First-principles data

crystal	symmetry	system	method	remark	highest phonon wavenumber at q = 0 (without LO–TO splitting) [cm-1]	experiment
Ga₂TeSe	No. 186	+1.6% (0001) biaxial strain, out-of-plane dimension fixed	rev-vdW-DF2	without LO-TO splitting	276	-
GaIn2N3	Amm2	-	PET-MAD-S 1.6 (machine-learned potential)	without LO-TO splitting	695	-
RbKAuP	P21/m	-	SevenNet-l3i5 (machine-learned potential)	without LO-TO splitting	298	-
Ti2Cr	I4/mmm	-	MACE-MPA-0 (machine-learned potential)	without LO-TO splitting	224	-
Cs4MgCdSi2	C2/m	-	GGA-PBEsol	without LO-TO splitting	363	-
VCo3B2	P6/mmm	-	PET-OMat-S (machine-learned potential)	without LO-TO splitting	747	-
SnInTa₄C₂	No. 187	-	HSE06 hybrid DFT	without LO-TO splitting	682	-
AgCu₄Ir	No. 156	-	GGA-PBEsol	without LO-TO splitting	252	-
Au₈Zr	No. 139	-	EAM (force field)	without LO-TO splitting	154	-
RuTi₄	No. 166	-	SevenNet-0 (machine-learned potential)	without LO-TO splitting	180	-
SnAlAgSc	No. 47	-	GGA-PBEsol	without LO-TO splitting	269	-
HgCdMgSe₃	No. 20	-	PET-MAD-S 1.6+D3(BJ) (machine-learned potential)	without LO-TO splitting	295	-
K2BiSbO4	C2	-	GGA-PBEsol	without LO-TO splitting	579	-
Sn₂Pb₂AsSb₃	No. 12	-	PET-OMAD-S (machine-learned potential)	without LO-TO splitting	129	-
Ga₂Pd₅Mg	No. 139	-	GGA-PBEsol	without LO-TO splitting	258	-
IrAgCuAl5	P3m1	-	MACE-MPA-0 (machine-learned potential)	without LO-TO splitting	331	-
Nb₃S₂	No. 139	-	vdW-DF2	without LO-TO splitting	301	-
PbMg5Se6	C2/m	-	r2SCAN meta-GGA	without LO-TO splitting	292	-
Ga₂Zn₂YNa	No. 164	-	SevenNet-l3i5 (machine-learned potential)	without LO-TO splitting	189	-
ScAlGe₂O₇	No. 5	-	MACE-MPA-0+D3(BJ) (machine-learned potential)	without LO-TO splitting	888	-
AlGaAs₂	No. 115	-	r2SCAN meta-GGA	without LO-TO splitting	393	-
Al₄N₃P	No. 8	-	MACE-MPA-0 (machine-learned potential)	without LO-TO splitting	639	-
B2 ScAg	-	-	AM05	without LO-TO splitting	169	-
HfBaSb₂O₈	No. 12	-	MACE-MPA-0 (machine-learned potential)	without LO-TO splitting	812	-
Pd₃Pt₃Lu₂	No. 47	-	SevenNet-l3i5 (machine-learned potential)	without LO-TO splitting	187	-
IrV₃N	No. 221	-	HSE06 hybrid DFT	without LO-TO splitting	750	-
NiLiC₂O₆	No. 148	-	PET-OMat-S (machine-learned potential)	without LO-TO splitting	1365	-
SnAg₄GeSe₂Te₄	No. 8	-	PET-MAD-S 1.6 (machine-learned potential)	without LO-TO splitting	224	-
HgMgS₂	No. 156	-	r2SCAN meta-GGA	without LO-TO splitting	326	-
β-indium monoselenide	-	-	optPBE-vdW	without LO-TO splitting	213	highest zone-centre phonon 227 cm⁻¹ (micro-Raman at room temperature)
CdBaAsF	No. 129	-	SevenNet-0 (machine-learned potential)	without LO-TO splitting	249	-
CdAg₂GeS₂Se₂	No. 42	-	GGA-PBEsol	without LO-TO splitting	339	-